Computed values

crystal; symmetry; system; functional; remark; result; observed
Ta5VCrGa; Pmm2; -; MACE-MPA-0 (machine-learned potential); -; compression modulus 149 GPa; -
V3Cr3Ge2; R32; (10-10) surface, 3.8 Å film; DFT-PBEsol; -; average DOS within approximately ±0.2 eV of the Fermi level 1.092 states/eV per atom; -
Ba2Pt5Si; I4mm; -; DFT-HSE06; -; average DOS within approximately ±0.4 eV of the Fermi level 0.276 states/eV per atom; -
Pd4GeSe8; R-3m; -; mTASK; -; average DOS within approximately ±0.4 eV of the Fermi level 0.448 states/eV per atom; -
Pb4S2SeTe; C2/m; (100) surface plane, 14.0 Å thick; HSE06@PBE; -; EA 3.99 eV; -
Pb3S2I2; C2/m; -; PET-OMat-S (machine-learned potential); -; frequency of the lowest Γ-point optical mode (negative values denote imaginary frequencies) 22.86 cm^-1; -
SrTl3; Pm-3m; (111) surface plane, 14.1 Å thick; optB88-vdW; -; average DOS within approximately ±0.2 eV of the Fermi level 0.636 states/eV per atom; -
InGaS2; Cm; 2D form, layer count 1; PET-OMat-S+D3(BJ) (machine-learned potential); -; ΔEf -0.50 eV per atom; -
Fe; Fm-3m; -; DFT-PBEsol; -; cell volume per atom 10.0 Å³/atom; volume 11.58 Å³/atom (diffraction)
HfGaAl2; I4/mmm; Ga_Al⁰, simulation box of 36 atoms; DFT-PBEsol; -; average DOS within approximately ±0.4 eV of the Fermi level 0.304 states/eV per atom; -
TiVO4; Imm2; (010) surface plane, 5.6 Å thick; DFT-PBEsol; -; "average nearest-neighbor distance ⟨dNN⟩ 1.830 Å; separation of the film's two opposite outermost atomic planes 4.539 Å; minimum distance between any two atoms 1.735 Å"; -
MgCdO2; Pmmn; -; rVV10; doubtful: it includes the strain energy of another functional's geometry; ΔEf -1.99 eV per atom; -
InSnI3; C2/m; -; r2SCAN+SOC; doubtful: it includes the strain energy of another functional's geometry; ΔEf -0.64 eV per atom; -
Mg12PdIn3; P4/mmm; Ca_Mg (site 1 of 5), 8.33% Ca-doped; LAK; -; average DOS within approximately ±0.4 eV of the Fermi level 0.392 states/eV per atom; -
cubic Laves phase NbCo2; -; -; r2SCAN+SOC; -; average DOS within approximately ±0.4 eV of the Fermi level 1.434 states/eV per atom; -
TiTa3V8; P3m1; v_V⁰ (site 2 of 4), simulation box of 36 atoms; r2SCAN+SOC; -; average DOS within approximately ±0.4 eV of the Fermi level 1.180 states/eV per atom; -
Ca2La2Ru; P2/m; Fe_Ru, 1 of 6 replaced; DFT-HSE06; doubtful: it includes the strain energy of another functional's geometry; ΔE_sub 2.46 eV; -
V2WMoSi8; P2/m; Ti_V (site 2 of 2), 1 of 4 replaced; DFT-r2SCAN; -; "lattice parameter a 6.342 Å; unit-cell parameter b 3.178 Å; lattice parameter c 8.450 Å; average nearest-neighbor distance at the 10-coordinate dopant site 2.614 Å; relative change in volume per atom 1.288 %"; -
Hf2Zr2CN; Cmmm; (100) surface plane, 15.1 Å thick; optB88-vdW; -; average DOS within approximately ±0.2 eV of the Fermi level 0.640 states/eV per atom; -
Y2Zr2N3; C2/m; (001) surface plane, 5.5 Å thick; GAM; doubtful: it includes the strain energy of another functional's geometry; surface energy 1.78 J m-2; -
InAl5P4Sb2; P3m1; Se_Sb (next to 1 Al and 3 In), 1 of 6 replaced; DFT-HSE06; doubtful: it includes the strain energy of another functional's geometry; ΔE_sub -0.81 eV; -
Mg3Cd5Si4; P-43m; -; MS-PBEl; -; cell volume per atom 21.7 Å³/atom; -
NiCu3; P4/mmm; (110) surface plane, 5.3 Å thick; DFT-PBEsol; -; average DOS within approximately ±0.2 eV of the Fermi level 0.859 states/eV per atom; -
Sc2Ni2Zn; Immm; -; SevenNet-l3i5 (machine-learned potential); -; "GH 30.62 GPa; Young's modulus (Voigt–Reuss–Hill average) 84.53 GPa; Voigt-Reuss-Hill Poisson ratio ν_VRH 0.380; longitudinal wave velocity of the polycrystalline aggregate 5.307 km s⁻¹; polycrystalline transverse sound velocity 2.332 km s⁻¹; Debye characteristic temperature from elastic data 310.5 K"; -
RbLi2AcSb2; C2/m; -; DFT-r2SCAN; -; cell volume per atom 32.3 Å³/atom; -
rocksalt GaTe; Fm-3m; B_Te, 3.7% B-doped; DFT-PBEsol; -; average DOS within approximately ±0.4 eV of the Fermi level 0.376 states/eV per atom; -
ScRhCu2; I4/mmm; (100) surface, 5.5 Å film; DFT-r2SCAN; -; surface energy 2.06 J m-2; -
Ru2RhCo3; P3m1; (11-20) surface plane, 7.9 Å thick; DFT-r2SCAN; doubtful; work function Φ 4.44 eV; -
Y2Fe2CSi2; C2/m; Sn_Si, 1 of 8 replaced; DFT-PBEsol; -; average DOS within approximately ±0.4 eV of the Fermi level 0.500 states/eV per atom; -
Zn8S4Se3Te; Pmm2; S_Se⁰ (site 2 of 2), simulation box of 32 atoms; DFT-HSE06; -; "computed widest band gap in the vicinity of the Fermi level 1.917 eV; computed E_LUMO − E_HOMO 1.917 eV"; -
IrGe2; C2/m; neutral Ge vacancy (4-fold site), 36-atom cell, Ge-rich; DFT-r2SCAN; doubtful; formation energy 1.79 eV; -
orthorhombic TiNiSi; Pnma; -; DFT-r2SCAN; -; average DOS within approximately ±0.4 eV of the Fermi level 0.477 states/eV per atom; -